DFT results

[PBEsol] BaLaMn2S5 (P4/mmm, #123): heat of formation = -1.38 eV/atom
[vdW-DF-cx] Ga5AgSeS7 (R3m) (remark: doubtful: the gap is so narrow that the bands may be crossed or inverted): theoretical Eg (direct) = 0.301 eV
[PBEsol] α-Y2Si2O7, -0.5% uniaxial strain along [001]: static dielectric constant = 13.6
[LDA] W2CoAl3 (R-3m, #166), -3% biaxial strain in the (0001) plane: N(E) within ~0.2 eV of EF = 0.304 states/eV per atom
[HSE06] TlSbF6 (R-3, #148): effective mass of electrons = 0.97 m₀
[PBEsol] TlAs2 (P6/mmm): heat of formation = 0.25 eV/atom
[PBEsol] La8P4Se2S (C2/m, #12), -2.4% uniaxial strain along [010]: average volume per atom = 27.5 Å^3/atom
[r²SCAN+rVV10] CSe2 (Cmce, #64): energy relative to the P42/mnm phase = -22.72 meV atom⁻¹
[LDA] HfTaTi2O8 (C2/m, #12): N(E) within ~0.4 eV of EF = 0.510 states/eV per atom, spin polarization near the Fermi level = 32.61 %, maximum spin magnetic moment on a single atom = 0.313 Bohr magnetons
[HSE06] Mg2GeS4 (P-3m1, #164): effective mass of electrons = 0.28 m₀
[WC] TbInS2 (R-3m, #166): N(E) within ~0.2 eV of EF = 2.036 states/eV per atom, average band velocity magnitude at EF = 0.382 10⁵ m/s, spin polarization near the Fermi level = -98.57 %, maximum spin magnetic moment on a single atom = 5.882 Bohr magnetons
[vdW-DF-C09] chalcopyrite LiInSe2 (I-42d) (remark: doubtful: it includes the strain energy of another functional's geometry): heat of formation = -0.87 eV/atom
[PET-OMat-S (machine-learned potential)] Ca2Cd3Cu2 (C2/m, #12): heat of formation = -0.23 eV/atom
[r²SCAN+D3(BJ)] C14H8Se2 (P21/c, #14) (remark: doubtful: two programs disagree under rVV10): cell parameter along the c axis = 8.152 Å [experiment: a = 12.037, b = 6.025, c = 8.42 Å (on the paper's own axes)]
[MACE-MPA-0 (machine-learned potential)] RePd5 (Cmmm, #65): G_VRH = 80.14 GPa, modulus of elasticity (Hill average) = 211.0 GPa, Poisson's ratio νH in the Hill approximation = 0.317, isotropic aggregate VP = 4.777 km s⁻¹, transverse elastic wave velocity in the polycrystal = 2.475 km s⁻¹, elastic-constant Debye temperature TD = 333.0 K
[PBEsol] rutile NiF2 (remark: doubtful): softest optical mode frequency at q = 0 (negative if unstable) = 49.32 cm-1
[PBEsol] RuNiCu (Imm2, #44), at 10 GPa: average volume per atom = 11.4 Å^3/atom
[PBEsol] K2NiF4-type Ca2GeO4, -0.75% biaxial strain in the (100) plane: photon energy at which the absorption coefficient reaches 10 μm⁻¹ = 4.845 eV, reflectance at 589 nm = 12.20 %, index of refraction at 589 nm = 2.073, imaginary part of the refractive index at 589 nm = 0.000, index of refraction at 193 nm = 2.514, imaginary part of the refractive index at 193 nm = 0.977
[r²SCAN+D3(BJ)] Hf2PtSe6 (R-3, #148): theoretical Eg (direct) = 1.284 eV
[r²SCAN+D3(BJ)] C34H44 (P-1, #2), at 4.5 GPa: effective mass of electrons = 1.92 m₀
[PBEsol] Sn2GeS3 (C2/c, #15): heat of formation = -0.40 eV/atom
[r²SCAN50] Rb8SeSTe2 (P2/m): theoretical Eg (direct) = 4.641 eV
[LDA] N (Immm, #71), at 4.5 GPa: effective mass of electrons = 1.06 m₀
[PET-OMat-S+D3(BJ) (machine-learned potential)] Ba2BiTaO6 (C2/m), -4.5% uniaxial strain along [010], other dimensions held: total energy per atom referenced to zero strain = 22.11 meV atom⁻¹, σ_uniaxial (tensile > 0) = -10.34 GPa